Compound & Symmetry & System & Theory & Remark & Result & measured \\
\hline
NaLi$_{3}$Se$_{2}$ & P-4m2 & - & PBEsol+D3 & - & wavenumber of the lowest-lying optical phonon at the Brillouin zone centre (negative if imaginary) 100.8 cm^-1 & - \\
MoIrSi & Imma & - & BEEF-vdW & - & calculated band gap 0.00 eV & - \\
K$_{4}$LiI$_{5}$ & R-3m & - & GGA-PBEsol & - & calculated band gap 3.75 eV & - \\
KLiMgS$_{2}$ & I-4m2 & - & CAM-B3LYP & - & calculated band gap 7.18 eV & - \\
TiRh2Al3 & P4/mmm & -0.75% biaxial strain in the (001) plane & PET-OMat-S (machine-learned potential) & - & wavenumber of the lowest-lying optical phonon at the Brillouin zone centre (negative if imaginary) 110.1 cm^-1 & - \\
Au4Al & Cmmm & - & r²SCAN & - & near-Fermi-level density of states (DOS, window half-width ≈ 0.2 eV) 0.271 states/eV per atom; unscreened plasma energy averaged over polarisation directions 7.476 eV; mean ρ$_{0}$ × λ over crystal directions 10.84 10⁻¹⁶ Ω m² & - \\
PbO$_{2}$ & Pnma & - & HSE & - & E$_{form}$ -0.66 eV atom⁻¹ & PbO2 (tetragonal, P42/mnm): formation enthalpy = -277.4 kJ/mol, or -0.9584 eV/atom (298 K) \\
In$_{2}$GaAlO$_{6}$ & P-6m2 & - & PBE0 & - & calculated band gap 4.20 eV & - \\
Ti$_{3}$S$_{4}$Se$_{2}$ & P3m1 & - & r²SCAN+D3(BJ) & - & V/N 20.0 Å3/atom & - \\
Mg$_{5}$Se$_{2}$Te$_{3}$ & I-4m2 & - & HSE & - & calculated band gap 3.04 eV & - \\
In$_{2}$Al$_{2}$AsSb$_{3}$ & R3m & - & OFR2 & doubtful: it includes the strain energy of another functional's geometry & E$_{form}$ -0.23 eV atom⁻¹ & - \\
BaIrNiCu & R3m & +1.6% biaxial strain in the (0001) plane, other dimensions held & PET-OMat-S (machine-learned potential) & - & ΔE vs. the undeformed cell 8.592 meV/atom; mean biaxial stress (tension positive) 3.934 GPa & - \\
BeZnGe$_{2}$P$_{2}$As$_{2}$ & P1 & - & AM05 & doubtful: it includes the strain energy of another functional's geometry & E$_{form}$ -0.17 eV atom⁻¹ & - \\
orthorhombic LaScO3 & Pnma & -1.2% uniaxial strain along [010] & r²SCAN & - & wavenumber of the lowest-lying optical phonon at the Brillouin zone centre (negative if imaginary) 91.64 cm^-1; average ε$_{∞}$ 4.634; static refractive index n(0) averaged over directions 2.153 & LaScO3 (Pnma): refractive index = 2.11 (film, ellipsometry at 400 nm) \\
Ti$_{2}$FeIr$_{2}$PtAl$_{2}$ & P-4m2 & - & GGA-PBEsol & - & K$_{0}$ 230 GPa & - \\
Be2CdHgSe4 & I-4 & - & GGA-PBEsol & - & harmonic average of the effective mass of holes over crystal directions 0.327 mₑ; Voigt–Reuss–Hill shear modulus 28.86 GPa; polycrystalline Young's modulus (Hill) 75.27 GPa; c$_{11}$ 94.37 GPa; c$_{12}$ 53.52 GPa & - \\
anti-ThCr2Si2-type La$_{2}$BiO$_{2}$ & - & - & GGA-PBEsol & - & near-Fermi-level density of states (DOS, window half-width ≈ 0.4 eV) 0.164 states/eV per atom & - \\
V3Pd6Zn2Cd & Cmmm & - & GGA-PBEsol & - & longitudinal wave speed c$_{L}$ in a polycrystal 5.337 km s⁻¹; aggregate shear-wave velocity V$_{S}$ 2.797 km s⁻¹; Debye temperature derived from elastic moduli 385.1 K & - \\
LiSr$_{2}$PO & P4/mmm & - & SevenNet-0+D3(BJ) (machine-learned potential) & - & Voigt–Reuss–Hill shear modulus 29.70 GPa; polycrystalline Young's modulus (Hill) 76.35 GPa; c$_{11}$ 119.4 GPa; c$_{12}$ 40.25 GPa; c$_{13}$ 34.99 GPa; c$_{33}$ 83.40 GPa & - \\
CsCl-type PdIn & - & - & r²SCAN & - & near-Fermi-level density of states (DOS, window half-width ≈ 0.2 eV) 0.310 states/eV per atom; average band velocity magnitude at E$_{F}$ 11.15 10⁵ m/s; unscreened plasma energy averaged over polarisation directions 8.034 eV; mean ρ$_{0}$ × λ over crystal directions 8.976 10⁻¹⁶ Ω m²; structural energy difference relative to the P213 form 6.58 meV/atom & - \\
SrLaAsS & R3m & - & vdW-DF-cx & without LO-TO splitting & maximum zone-center phonon frequency (no LO-TO splitting) 213 cm^-1 & - \\
Li$_{3}$Zn & P6$_{3}$/mmc & - & HSE & - & near-Fermi-level density of states (DOS, window half-width ≈ 0.2 eV) 0.337 states/eV per atom & - \\
Ca$_{2}$PF & Pmmn & +3% biaxial strain in the (001) plane, other dimensions held & GGA-PBEsol & - & wavenumber of the lowest-lying optical phonon at the Brillouin zone centre (negative if imaginary) 81.80 cm^-1 & - \\
LaBN$_{2}$ & R-3m & -1.5% biaxial strain in the (10-10) plane & HSE & - & calculated E$_{g}$ (direct) 4.267 eV & - \\